formula & symmetry & functional & volume [Å³ per atom] & experimental value \\
\hline
monoclinic CdO₆Sr₂U & No. 14 & r2SCAN+U & 15.0 & - \\
SnWO4 & P3121 & PBE & 22.9 & SnWO4 (Pnna): volume = 13.65 Å³/atom (diffraction) \\
orthorhombic HO₂Rh & No. 31 & r2SCAN & 8.2 & - \\
NaCrVF6 & P312 & r2SCAN+U & 11.9 & - \\
monoclinic Co₃O₆Sr & No. 8 & r2SCAN+U & 12.0 & - \\
tetragonal BBeLiN₂ & No. 119 & r2SCAN & 8.6 & - \\
HgMn3O6 & P2/m & r2SCAN+U & 12.5 & - \\
AgBaF6 & C2/m & r2SCAN & 14.9 & - \\
1111-type AsFFeSr & - & r2SCAN & 18.4 & - \\
monoclinic Br₄Lu₂RaSe₂ & No. 11 & r2SCAN+rVV10 & 32.4 & - \\
rhombohedral CuF₆Tl & No. 148 & r2SCAN & 12.9 & - \\
LiLaSnP2 & P21/m & r2SCAN & 22.9 & - \\
monoclinic AgSe₄Sn₂Y & No. 12 & HSEsol & 25.6 & - \\
triclinic Br₃V & No. 2 & r2SCAN+U+rVV10 & 27.5 & - \\
La2Pt2Sn & P4/mbm & PBE & 25.0 & - \\
rhombohedral CoMnS₂ & No. 166 & r2SCAN & 16.0 & - \\
PbHgF8 & P-1 & r2SCAN & 14.8 & - \\
monoclinic Na₂O₁₃W₄ & No. 8 & r2SCAN+rVV10 & 13.6 & - \\
monoclinic GaNa₃S₃ & No. 14 & r2SCAN & 22.4 & - \\
YIr2BeB & Fdd2 & PBE & 15.3 & - \\
rhombohedral B₂K₂O₆Ti & No. 166 & r2SCAN+rVV10 & 11.6 & - \\
tetragonal Ag₃InRb₂Te₄ & No. 132 & r2SCAN+rVV10 & 31.3 & - \\
trigonal AlCuS₂ & No. 156 & HSE06 & 16.6 & AlCuS2 (I-42d): volume = 18.38 Å³/atom (diffraction) \\
orthorhombic As₂InTl₃ & No. 72 & r2SCAN+rVV10 & 28.9 & - \\